{"compound": "Zr7Ta3N5", "space_group": "P4mm", "method": "DFT (r2SCAN)", "V/N [Å3/atom]": 14.8}
{"compound": "CuTlS", "space_group": "Pnma", "method": "DFT (r2SCAN)", "V/N [Å3/atom]": 23.9}
{"compound": "LuSr2SbO6", "space_group": "P21/c", "method": "DFT (r2SCAN)", "V/N [Å3/atom]": 13.7}
{"compound": "ZrWIr4", "space_group": "P4/mmm", "method": "DFT (r2SCAN)", "V/N [Å3/atom]": 15.3}
{"compound": "AlKRb2F6", "space_group": "Fm-3m", "method": "hybrid DFT (HSE06)", "V/N [Å3/atom]": 16.6}
{"compound": "Sr2B6O11", "space_group": "P1", "method": "DFT (PBE)", "V/N [Å3/atom]": 11.7}
{"compound": "CuZn2AlSe4", "space_group": "I-4", "method": "r2SCAN+rVV10", "V/N [Å3/atom]": 21.9}
{"compound": "CoCrF6", "space_group": "P-1", "method": "r2SCAN+U", "V/N [Å3/atom]": 11.6}
{"compound": "TaNb4Si2B", "space_group": "Ima2", "system": "no spin", "method": "DFT (PBE)", "V/N [Å3/atom]": 15.2}
{"compound": "phenakite-type FLiBe", "method": "r2SCAN0", "V/N [Å3/atom]": 10.5, "experiment": "volume = 10.82 Å³/atom (diffraction)"}
{"compound": "Mn3Zn2O5", "space_group": "Cm", "method": "r2SCAN+U", "V/N [Å3/atom]": 12.6}
{"compound": "AlBe2CuSe4", "space_group": "Cmc21", "method": "hybrid DFT (HSE06)", "V/N [Å3/atom]": 19.4}